formula  space group  case  experiment  theory  result
ordered Cs0.25Rb0.75CdCl3  Pm, #6  (011) facet  -  r2SCAN+rVV10  E_surf 0.34 J m⁻²
Zn3WN4  P-43m, #215  -  -  HSE06  total magnetic moment per atom 0.00 μB/atom
HfPtGe  P63mc, #186  -  -  HSE06  calculated band gap 0.73 eV
KBaMg3As3  P4/nmm, #129  -  -  r2SCAN+rVV10  bulk modulus B 40 GPa
TaWMo  P4/nmm, #129  -  -  r²SCAN  calculated density 15.57 g/cm³; ΔE vs. competing phases 12 meV atom⁻¹; cohesion energy 7.32 eV/atom; DOS(EF) 0.36 per eV per atom
Ti3O5  C2/m, #12  -  band gap 0.14 eV  HSE06  calculated band gap 1.39 eV
GaTi14Sn4RuO40  P-1, #2  -  -  r²SCAN  bulk modulus B 201 GPa
MoIrB  Pnma, #62  (011) facet  -  r²SCAN  E_vac − EF 5.29 eV
LuTaO4  P2/c, #13  -  volume 11.92 Å³/atom (diffraction)  HSE06  cell volume per atom 12.4 Å³/atom
Ba5Mo4SbO8F21  P1, #1  -  -  HSE06  calculated band gap 3.68 eV
RbInO2  P3121, #152  -  -  HSE06  calculated band gap 3.19 eV
sudburyite (PdSb)  P63/mmc  -  density 9.41 g/cm³ (sudburyite, calculated from X-ray cell)  r²SCAN  calculated density 9.19 g/cm³; ΔE vs. competing phases -33 meV atom⁻¹; cohesion energy 3.75 eV/atom; DOS(EF) 0.41 per eV per atom
AlTiNbO6  I4, #79  -  -  r²SCAN  shear modulus of elasticity 42 GPa; Young modulus 112 GPa
Y3GaTe2  C2/m, #12  -  -  PBEsol  calculated density 6.02 g/cm³; ΔE vs. competing phases 31 meV atom⁻¹; DOS(EF) 0.29 per eV per atom
ScGa2RhO6  P21/m, #11  -  -  r²SCAN  bulk modulus B 171 GPa
VPt4Ag3  R-3m, #166  -  -  r²SCAN  calculated density 15.19 g/cm³; ΔE vs. competing phases 111 meV atom⁻¹; cohesion energy 4.67 eV/atom; DOS(EF) 0.58 per eV per atom